## C8H10N2O6 (No. 1), +1.2% uniaxial strain along [100]
M11 results
calculated minimum direct band gap: 9.924 eV

## Ag3AsSSe3 (No. 8)
r2SCAN results
calculated minimum direct band gap: 0.284 eV

## Bi2Sb4SeTe8 (No. 8), +3.6% biaxial strain in the (001) plane
GW (G₀W₀@r2SCAN) results
calculated minimum direct band gap: 0.334 eV

## ZnAl2O4 spinel, +3.6% biaxial strain in the (111) plane, other dimensions held
evGW0@PBEsol results
calculated minimum direct band gap: 5.968 eV

## BaSnF6 (Fm-3m), +1.6% biaxial strain in the (111) plane
GW (G₀W₀@r2SCAN) results
calculated minimum direct band gap: 10.41 eV

## tetragonal perovskite KNbO3, +1.8% shear strain between [110] and [001]
evGW@r2SCAN results
calculated minimum direct band gap: 5.096 eV

## C5H11NO2 (P21/c), at 6 GPa
r2SCAN+D3(BJ) results
calculated minimum direct band gap: 6.281 eV

## Sc2C3N6 (No. 167), at 10 GPa
mBEEF results
calculated minimum direct band gap: 3.767 eV

## SrSc2O4 (No. 40)
r2SCANh results
calculated minimum direct band gap: 4.855 eV

## Rb2AsSiH (No. 11)
GW (G₀W₀@r2SCAN) results
calculated minimum direct band gap: 1.651 eV

## HgCl2 (Pnma), +4.5% biaxial strain in the (100) plane, other dimensions held
evGW0@r2SCAN results
calculated minimum direct band gap: 6.169 eV
expt.: unstrained HgCl2 (Pnma): band gap 4.4 eV

## C4H10N2O4 (No. 19), at 8 GPa
HSE06+D3(BJ) results
calculated minimum direct band gap: 6.753 eV
expt.: C4H10N2O4 (P212121) at ambient pressure: optical gap 5.1 eV (single crystal, UV-vis absorbance and diffuse reflectance edge)

## SiO2 (No. 230), +1.5% biaxial strain in the (111) plane, other dimensions held
DD-PBE0 results
calculated minimum direct band gap: 10.55 eV
expt.: unstrained SiO2 (P42/mnm): optical gap 8.75 eV (single crystal, 290 K, optical absorption threshold)

## Ca3Sc3Sn2TaO14 (No. 150)
HSE06 results
calculated minimum direct band gap: 4.704 eV

## MgSe (No. 217)
GW (G₀W₀@HSE06) results
calculated minimum direct band gap: 5.130 eV
median energy of optical transitions: 8.516 eV
expt.: MgSe (zinc blende, F-43m): band gap 4.05 eV (300 K)

## BaSrTi2Sn4O12 (I4mm), +2% biaxial strain in the (001) plane
GW (G₀W₀@HSE06) results
calculated minimum direct band gap: 3.515 eV

## AlGaTe2 (No. 8), +1.5% biaxial strain in the (001) plane
r2SCAN+D3(BJ) results
calculated minimum direct band gap: 1.157 eV

## TiPtS4 (No. 164)
HSE06+D3(BJ) results
calculated minimum direct band gap: 1.050 eV

## AgCd2GaS4 (No. 31), -4.5% biaxial strain in the (001) plane, other dimensions held
DD-RSH-CAM results
calculated minimum direct band gap: 2.748 eV
expt.: unstrained AgCd2GaS4 (Pmn21): band gap 2.15 eV (300 K)

## Ru2As3P (Pm)
PBEsol results
calculated minimum direct band gap: 0.827 eV

## Mg3BN3 (No. 123)
HSE06 results
calculated minimum direct band gap: 1.411 eV

## AlB4N5 (No. 82), -3% uniaxial strain along [001]
TASK results
calculated minimum direct band gap: 6.188 eV

## fcc Xe
HSE06+D3 results
calculated minimum direct band gap: 7.383 eV
hole effective mass (harmonic mean over directions): 1.978 m_e
expt.: band gap 9.3 eV (6 K, Wannier fit to the exciton series in reflectivity)

## CaZrO3 (No. 127)
HSE06 results
calculated minimum direct band gap: 4.949 eV
median energy of optical transitions: 10.19 eV